DFT results

HPC-bismuth trioxide was studied in r²SCAN+rVV10, where its volume equals 15 Å³ per atom. As measured, Bi2O3 (P-421c) has a volume of 16.91 Å³/atom (diffraction). Within PBE, K2MnS2 (space group Ibam) is found to have a formation energy of -1.0 eV per atom. Within DD-r²SCANH with spin-orbit coupling, CuGaI4 (space group I-4) is found to have an excess of the least direct gap over the band gap by DD-r2SCANH of 0.17 eV. Within the free ion's multiplets, U$_{2}$W$_{2}$C$_{3}$ (space group C2/m) is found to have a free f ion's effective moment at 300 K of 3.7 μB. Li$_{4}$Ni$_{3}$Cu$_{9}$ (space group R32) was studied in r2SCAN, where its magnetic moment equals 0.0 μB per atom. Cu$_{3}$AsS$_{4}$ (space group I$\bar{4}$2m) was studied in HSEsol, where its calculated band gap equals 1.1 eV. In experiments on it, the band gap is 1.2 eV. Within r2SCAN, SrPd2Ge2 (space group I4/mmm) is found to have a magnetic moment of 0.0 μB per atom. Within HSE06, sodium hexafluorostannate (space group Fddd) is found to have a calculated band gap of 7.5 eV. Within r2SCAN, SrMnN$_{2}$ (space group P2$_{1}$) is found to have a magnetic moment of 0.0 μB per atom. Within r2SCAN, EuW2Si2N (space group P4/mmm) is found to have a shear modulus of 108 GPa and a Young's modulus of 270 GPa. NaLuSe$_{2}$ (space group R$\bar{3}$m) was studied in r2SCAN, where its electronic permittivity by r2SCAN equals 5.49. FePdF$_{5}$ (space group C2/m) was studied in r²SCAN+U, where its formation energy equals -2.0 eV per atom. Au$_{2}$HfAl (space group Fm$\bar{3}$m) was studied in r2SCAN, where its volume equals 18 Å³ per atom. NaCuS (space group Pnma) was studied in HSEsol, where its calculated band gap equals 1.1 eV. LuCoB$_{4}$ (space group Cmmm) was studied in r2SCAN, where its volume equals 9 Å³ per atom. Within an optimally tuned hybrid, orthorhombic beryllium silicon nitride (space group Pna2$_{1}$) is found to have a calculated band gap of 7.4 eV.